Calculated properties

[r2SCANh] Mg11Zn24BeO36 [Fmm2]: mass density = 4.83 g/cc, energy above the convex hull of competing phases = 55 meV atom⁻¹
[r2SCAN+rVV10] In2BiAs [P-4m2]: elongation of the equilibrium crystal shape = 1.01, Wulff shape flatness = 1, fractional area of the dominant set of symmetry-equivalent faces on the Wulff polyhedron = 63 %, weighted surface energy of the Wulff shape = 0.50 J/m², formation energy ΔEf for a 5 nm crystallite = -0.024 eV atom⁻¹, equilibrium morphology sphericity = 0.93
[DFT-r2SCAN] Zr2Pt [I4/mcm]: mass density = 10.29 g/cc, energy above the convex hull of competing phases = -3 meV atom⁻¹, cohesive energy = 6.51 eV atom⁻¹, electronic density of states at the Fermi level N(EF) = 0.99 per eV per atom
[band alignment (HSE06, as a correction to r2SCAN+rVV10)] Zn2Si2AsP3 [C2], (11-1) surface (remark: about 0.5 eV more on a face of like energy): HSE06 conduction band offset relative to CdTe for the most stable surface = 0.29 eV
[G0W0 from r2SCAN] Bi3SbO7 [P-1]: calculated Eg^G₀W₀ = 3.85 eV; vs lab value: band gap = 2.71 eV (powder, UV-vis diffuse reflectance)
[r2SCAN+rVV10] La3N2 [P-3m1], (10-11) slab: γ_surf = 0.93 J/m²
[DFT-r2SCAN] ScNbO4 [C2/c], (010) slab: E_vac − E_CBM (semilocal DFT) = 4.45 eV, ionization energy (IE) calculated with a semilocal XC functional = 8.25 eV
[DFT-r2SCAN] CaTi2O5 [Pbam], (101) slab: γ_surf = 1.14 J/m²
[DFT-r2SCAN] ZrNiGa [P-62m]: shear modulus G = 84 GPa, Young's modulus of elasticity = 214 GPa
[r2SCAN+rVV10] La2Ni2I [C2/m], NSP calculation: volume per atom = 25.9 Å³ per atom
[TASK] zinc-blende BeSe [F-43m]: calculated difference between the minimum direct gap and the fundamental gap with the TASK functional = 2.28 eV
[DFT-r2SCAN] chalcopyrite MgSiP2 [I-42d], (103) surface: γ_surf = 1.03 J/m²